C18H18CoN4O6 (P-1): calculated and measured properties

Volume
- measured: 9.68 Å³/atom (150 K, diffraction)
- calculated, r2SCAN+rVV10: 9.31 Å³/atom